Calculated properties

HgCl (I4/mmm)
functional: LDA
calculated minimum direct band gap: 2.902 eV

SnO2, nanosheet
functional: HSE06
calculated minimum direct band gap: 5.014 eV

InGa2N3 (Cmc21)
functional: revTPSS
calculated minimum direct band gap: 0.899 eV

SnSi5C6 (C2), P = 20 GPa
functional: GW (G0W0@PBE)
calculated minimum direct band gap: 2.287 eV

ordered In0.5Ga0.5S (R3m), in the unit cell of InGaSe2
functional: r²SCAN+D3(BJ)
calculated minimum direct band gap: 0.833 eV

ordered CdSe0.25Te0.75 (P3m1)
functional: GGA-PBEsol
calculated minimum direct band gap: 0.322 eV

ordered Ge0.25Si0.75 (Pmc21)
functional: WC
calculated minimum direct band gap: 0.312 eV

ordered In0.5Ga0.5N (P3m1), P = 3 GPa
functional: GW (G0W0@LDA)
calculated minimum direct band gap: 1.102 eV
measured: In0.5Ga0.5N (alloy, wurtzite, P63mc): band gap 1.75 eV (film, 295 K, optical absorption)

phenacite-type Ge3N4
functional: r²SCAN
calculated minimum direct band gap: 2.605 eV

ilmenite-type ZnGeO3 (R-3)
functional: GGA-PBE
calculated minimum direct band gap: 2.245 eV

GeSc2SeTe3 (Imm2), under uniaxial strain of +3% in the [001] direction
functional: GGA-PBE
remark: doubtful: the gap is so narrow that the bands may be crossed or inverted
calculated minimum direct band gap: 0.265 eV

InGa3Al2N6 (P3m1)
functional: HSE06+D3(BJ)-ATM
calculated minimum direct band gap: 2.297 eV